Simulation summary

[DFT-r2SCAN] tau-boride Sc2Ni21B6: atomic volume = 9.9 Å^3/atom; vs expt.: volume = 10.25 Å³/atom (293 K, diffraction)